Computed values

In the lab, PbS (Fm-3m) shows a band gap of 0.29 eV (at 4.2 K, by infrared absorption spectroscopy, on a natural sample). HSE gives a silicon dopant on a lead site in rock salt PbS (1 out of 16) a computed largest gap near EF of 0.404 eV and a computed HOMO-LUMO energy gap ΔEHL of 0.404 eV.

GGA-PBEsol predicts that a mercury dopant on an aluminum site in TaCo2Al (Fm-3m) (1 out of 8) has a lattice parameter a of 5.909 Å, a mean dopant-site bond length (CN = 8) of 2.648 Å and a change in average atomic volume of 1.056 %.

rVV10 predicts that a two-dimensional crystal of PVS4 (C2/m) (layer count 2) has a computed bandgap of 0.00 eV.

LDA predicts that an antimony dopant on a magnesium site (site 3 of 3) in ordered MgS0.25Te0.75 (Pmn2_1) (1 out of 16) (remark: doubtful) has a computed largest gap near EF of 1.177 eV.